DFT results

Calculations on CdGeN2 (space group I-42d) with r²SCAN yield an average volume per atom of 13.0 Å³/atom.
Calculations on monoclinic AlScCl6 (space group C2) with optB88-vdW yield an average volume per atom of 23.8 Å³/atom.
With r2SCAN+D3(BJ)-ATM, we obtain for SnGe2SiO8 (space group P-4) an average volume per atom of 16.4 Å³/atom.
As measured, Nb3NaO8 (Pmmn) has a volume of 14.05 Å³/atom (diffraction). With HSE, we obtain for monoclinic Nb3NaO8 (space group C2/c) an average volume per atom of 12.2 Å³/atom.
Calculations on monoclinic RaTe2 (space group C2/c) with GGA-PBEsol yield an average volume per atom of 41.7 Å³/atom.
With r²SCAN, we obtain for Zr2Fe2Al (space group C2/m) an average volume per atom of 16.1 Å³/atom.
With SevenNet-l3i5 (machine-learned potential), we obtain for Cs2ZnSi (space group Cmcm) an average volume per atom of 37.8 Å³/atom.
As measured, Ta2O5 (Pmmm) at ambient pressure has a volume of 12.73 Å³/atom (diffraction). Calculations on Ta2O5 (space group Cmmm) (at 6 GPa) with GGA-PBEsol yield an average volume per atom of 13.5 Å³/atom.
With LAK, we obtain for tetragonal PtV2Ti2 (space group I4/mmm) an average volume per atom of 15.4 Å³/atom.
With SG4, we obtain for monoclinic Sn5Si7 (space group Cm) an average volume per atom of 26.9 Å³/atom.
Calculations on cubic PtPdTi6 (space group Pm-3) with OFR2 yield an average volume per atom of 15.7 Å³/atom.
Measurements on AlCl3 (C2/m) at ambient pressure find a volume of 22.09 Å³/atom (diffraction). With rVV10, we obtain for rhombohedral AlCl3 (space group R-3) (at 1.5 GPa) an average volume per atom of 21.1 Å³/atom.
When unstrained CdS (P63mc) is measured, the volume is 25.12 Å³/atom (diffraction). With DFT-LDA, we obtain for greenockite (CdS) ((0001) in-plane biaxial strain of +4.5%) an average volume per atom of 25.1 Å³/atom.
With r²SCAN, we obtain for monoclinic Al2Au2Se3Te (space group C2) (at 4 GPa) an average volume per atom of 23.2 Å³/atom.
Calculations on rhombohedral PdZrSi2 (space group R-3m) with SG4 yield an average volume per atom of 15.9 Å³/atom.
Calculations on monoclinic PtPbS3Se (space group C2/m) with GGA-PBEsol yield an average volume per atom of 24.2 Å³/atom.